According to GGA-PBEsol, manganese nickel nitride (Mn$_3$NiN) in Pm$\bar{3}$m (-1.5% uniaxial strain along [001]) has a spin polarisation near the Fermi level of 6.21 %, a maximum spin magnetic moment on a single atom of 1.838 μ_B, a strain energy of 2.230 meV/atom and a tension-positive uniaxial stress of -4.003 GPa.
According to PET-OMat-S (machine-learned potential), InGaAsP in Pmm2 has a bulk elastic modulus of 59 GPa.
At the GW (G0W0 from PBEsol) level, InAlO3 in P63/mmc (at 3 GPa) shows a calculated lowest direct band-gap energy E$_{dir}$ of 4.599 eV.
At the GW (G0W0 from PBE) level, magnesium zinc oxide (Mg$_2$ZnO$_3$) in P$\bar{3}$m1 (-0.5% uniaxial strain along [0001]) shows a calculated electronic band gap of 5.09 eV.
According to CHGNet 0.3.0 (machine-learned potential), cadmium mercury telluride (CdHgTe$_2$) in P$\bar{4}$m2 (at 2 GPa) (remark: without LO-TO splitting) has an ω$_{max}$(Γ) of 123 cm^-1.
At the rev-vdW-DF2 level, Sn2OF2 in C2/m (-1.6% biaxial strain in the (100) plane) shows a first-shell O bond distance (max.) of 2.123 Å and a strain along the (100) plane normal of 1.325 %.
According to PBE+D3(BJ), RbCeOSe in Pmm2 has a density of electronic states g(E) within roughly 0.2 eV on either side of the Fermi level of 1.224 states/eV per atom, an average band velocity magnitude at E$_F$ of 0.451 10⁵ m/s, a spin polarisation near the Fermi level of 97.87 % and a maximum spin magnetic moment on a single atom of 0.869 μ_B.
At the PET-OMat-S (machine-learned potential) level, chromium vanadium oxide (CrVO$_3$) in R3c (+0.5% biaxial strain in the (0001) plane) shows a volume per atom of 10.6 Å³ per atom.
At the GGA-PBE level, a 2D sheet of GeS$_2$ (remark: without LO-TO splitting) shows an ω$_{max}$(Γ) of 454 cm^-1.
At the GGA-PBEsol level, sodium lithium lutetium oxide (NaLiLu$_2$O$_4$) in I$\bar{4}$m2 shows an a-axis lattice constant of 4.399 Å, a lattice parameter c of 9.878 Å, a mass per unit volume of 7.710 g cm⁻³ and an average distance from each atom to its closest neighbor of 2.208 Å.
According to MACE-MPA-0 (machine-learned potential), hafnium tin oxide (Hf$_3$SnO$_8$) in P$\bar{4}$m2 has a volume per atom of 11.4 Å³ per atom.
At the LAK level, WSO$_6$ in P4mm (remark: doubtful) shows a conduction-band effective mass of 0.61 m₀.
At the GGA-PBEsol level, Si$_3$Ge$_5$ in Pmm2 shows a calculated lowest direct band-gap energy E$_{dir}$ of 0.545 eV.
At the GGA-PBE level, tungsten vanadium oxide (WVO$_4$) in I$\bar{4}$m2 shows a volume per atom of 12.2 Å³ per atom.
According to r²SCAN, SnSiO$_4$ in Pc (+1% biaxial strain in the (001) plane) has an a-axis lattice constant of 5.570 Å, a length of lattice vector b of 8.093 Å, a lattice parameter c of 4.238 Å, a mass per unit volume of 3.665 g cm⁻³, an average distance from each atom to its closest neighbor of 1.733 Å and a shortest Sn–neighbor distance in the first coordination shell of 1.921 Å.
At the GGA-PBE level, rock-salt SnTe in Fm-3m shows a volume per atom of 32.9 Å³ per atom. In the lab, SnTe (Fm-3m) shows a volume of 31.11 Å³/atom (diffraction).
At the GGA-PBEsol level, PtSi in P4/nmm shows an elastic-constant Debye temperature T$_D$ of 351.1 K.
At the PBE+D3(BJ) level, tin titanium sulfide (SnTiS$_4$) in P$\bar{3}$m1 shows a mass per unit volume of 3.982 g cm⁻³, an average distance from each atom to its closest neighbor of 2.498 Å, an a-axis lattice constant of 3.533 Å, a lattice parameter c of 11.37 Å and an average Sn-site bond length (6 nearest neighbors) of 2.547 Å.
According to B3LYP, yttrium scandium gallium nitride (YSc$_2$Ga$_3$N$_6$) in Cm has a calculated electronic band gap of 3.00 eV.
At the rVV10 level, Ga2Al4N3Sb3 in P3m1 (at 0.5 GPa) shows a volume per atom of 18.3 Å³ per atom.
According to LDA, AlB$_5$N$_6$ in Cm (remark: doubtful: it includes the strain energy of another functional's geometry) has a heat of formation of -1.54 eV atom⁻¹.
According to GGA-PBEsol, strontium titanium ruthenium oxide (Sr$_2$TiRuO$_6$) in P4/mmm (remark: without LO-TO splitting) has an ω$_{max}$(Γ) of 735 cm^-1.
At the LDA+SOC level, HfTiS4 in P3m1 shows a calculated electronic band gap of 0.27 eV.
According to GGA-PBEsol, Co in Cmcm has a mass per unit volume of 8.901 g cm⁻³, an average distance from each atom to its closest neighbor of 2.369 Å, an a-axis lattice constant of 2.425 Å, a length of lattice vector b of 7.491 Å, a lattice parameter c of 2.421 Å and a shortest interatomic distance involving Co of 2.369 Å. As measured, Co (hexagonal, P63/mmc) has a density of 8.8 g/cm³ (293 K).